K3ScAs2 (Ibam) was studied in r²SCAN+rVV10, where its enthalpy of formation equals -0.88 eV/atom.
Within r2SCAN, rhombohedral CaPd3 (R-3m, no. 166) is found to have an enthalpy of formation of -0.57 eV/atom.
rhombohedral Ca2PbBi2O9 (R-3, no. 148) was studied in G0W0@r²SCAN, where its calculated Eg (G0W0) equals 2.80 eV.
Within r2SCAN, orthorhombic NaYCdF6 (Imm2, no. 44) is found to have an enthalpy of formation of -3.49 eV/atom.
tetragonal LaIrSi3 (I4mm, no. 107) was studied in r2SCAN, where its enthalpy of formation equals -0.89 eV/atom.
Within G0W0@r²SCAN, with the vacuum from r²SCAN, the (100) surface plane of monoclinic BaAlO(BO3) (C2/c, no. 15) is found to have a G0W0 ionization potential of 7.92 eV and a G0W0 electron affinity of 0.25 eV.
Within r2SCAN, Dy2Pd2Cd (P4/mbm) is found to have a volume per atom of 21.7 Å³/atom.
Within LDA, orthorhombic Ni2IrGa2 (Immm, no. 71) is found to have a density ρ of 12.34 g/cm^3 and a total density of states (TDOS) at EF of 0.47 per eV per atom.
Within PBE, a cubic Ir2Sb(211) slab (Fd-3m, no. 227) is found to have a work function of 4.58 eV.
Within our DFT code (r²SCAN), Be-doped GaSb (10^18.85 cm⁻³) grown at 450 °C with an anion share of 0.5 (remark: in holes, at the solubility limit) is found to have a base-10 logarithm of the doping limit per cm³ of 20.13.
cerussite (PbCO3) (Pnma) was studied in r2SCAN, where its energy gain upon hole self-trapping equals 0.85 eV and its depth of the in-gap state of the self-trapped hole equals 2.02 eV.
CrB-type VB (Cmcm, no. 63) was studied in r²SCAN+rVV10, where its volume per atom equals 8.9 Å³/atom. Measurements on it find a volume of 9.16 Å³/atom (295 K, diffraction).
Within r2SCAN, cubic GdP (Fm-3m, no. 225) (remark: the magnetic order is undecided) is found to have a total magnetic moment per atom of 0.00 μB per atom.
InP grown in a hydrogen ambient (10^−4 bar, 800 °C, anion share 0.7) with Mg at a doping level of 10^17.05 cm⁻³ and given a post-growth anneal at 600 °C was studied in HSE (33% exact exchange) defect energies in mass action, where its log₁₀(p/cm⁻³) equals 17.03 and its log10 of the compensating charge density in cm⁻³ equals 14.27.
Within r2SCAN, orthorhombic CaLa2PtGe2 (Pnma, no. 62) (NSP calculation) is found to have an enthalpy of formation of -1.00 eV/atom.
monoclinic Na2Cu4S3 (C2/m, no. 12) was studied in r2SCAN, where its total magnetic moment per atom equals 0.00 μB per atom.
Within PBE, AcSi2 (P6/mmm) is found to have an enthalpy of formation of -0.53 eV/atom.
Within r²SCAN+rVV10, Sr2AlSbO6 (Fm-3m) is found to have a density ρ of 5.99 g/cm^3, an energy above the convex hull of competing phases of -53 meV/atom and a cohesive energy per atom of 5.62 eV/atom.
Within VASP (PBE), NbC on 2.8 nm HfO2 and 0.6 nm SiO2, oxygen plane with 3 vacant, contact plane with 4 vacant is found to have a Vth of 0.216 V, a log10 of the gate leakage current density of -7.44 A/cm², a sheet carrier concentration in the channel of 6.74 10¹²/cm² and an effective metal work function of 4.43 eV.
tetragonal InCrO4Cl (P4/n, no. 85) was studied in HSE06, where its calculated bandgap equals 3.53 eV.
Within NEVPT2, trigonal ScGeSbO6 (P312, no. 149) (ion: Cr3+, site: Ge) is found to have a Cr³⁺ ⁴T2 band energy of 2.34 eV and a position of the Cr³⁺ ⁴T_1(⁴F) absorption band of 3.39 eV.
Within RPBE, the (001) surface of Tm2Mo2C3 (C2/m) is found to have a RPBE energy barrier for N2 dissociation from the molecularly adsorbed state of 1.47 eV, a RPBE activation energy for N2 dissociation from the gas phase of 0.74 eV, a RPBE energy of N2 fragments coadsorbed on neighboring sites of -1.35 eV, a RPBE transition-state energy for N2 dissociation of 0.74 eV and a RPBE E_ads(N2, molecular) of -0.73 eV.
Within HSE (25% exact exchange in Si, 33% in Ge) defect energies with mass action, Si with 10% Ge, doped with 10^18.5 cm⁻³ B, grown at 900 °C is found to have a log₁₀(p/cm⁻³) of 18.50 and a supersaturation (μ − μ_sat) of -0.145 eV.
trigonal HgF2 (P-3m1, no. 164) was studied in r²SCAN+rVV10, where its density ρ equals 9.42 g/cm^3, its energy above the convex hull of competing phases equals 103 meV/atom and its cohesive energy per atom equals 2.36 eV/atom. Experiment gives HgF2 (Fm-3m) a cohesive energy of 2.25 eV per atom (heats of formation).
NaGaP2S6 (P312) was studied in optB86b-vdW, where its volume per atom equals 21.6 Å³/atom.
triclinic Ba2ZnAsN (P-1, no. 2) was studied in r2SCAN, where its volume per atom equals 26.2 Å³/atom.
monoclinic ThOI2 (C2/m, no. 12) was studied in r²SCAN+rVV10, where its density ρ equals 6.15 g/cm^3, its energy above the convex hull of competing phases equals 47 meV/atom and its cohesive energy per atom equals 5.48 eV/atom.
Within r2SCAN, monoclinic Ca3Ni8Ag (Cm, no. 8) is found to have a maximum magnetic moment on an individual atom of 0.49 Bohr magnetons, a Js of 0.17 T, a magnitude of the spin polarisation of the Fermi-level density of states of 45 % and an energy advantage of parallel spin alignment over the best alternative arrangement of 18 meV per magnetic atom.
Within r2SCAN, trigonal Co2NiGa3 (P-3m1, no. 164) is found to have a total magnetic moment per atom of 0.31 μB per atom.
AgCuAl2Te4 (I-42m) was studied in HSE06+D3, where its calculated bandgap equals 1.65 eV.
Within r2SCAN, orthorhombic Dy2S3 (Pnma, no. 62) (remark: 4f moments left out) is found to have a total magnetic moment per atom of 0.00 μB per atom.
The (100) surface of ReOsIr2 (Pmma) was studied in r2SCAN, where its work function equals 5.44 eV.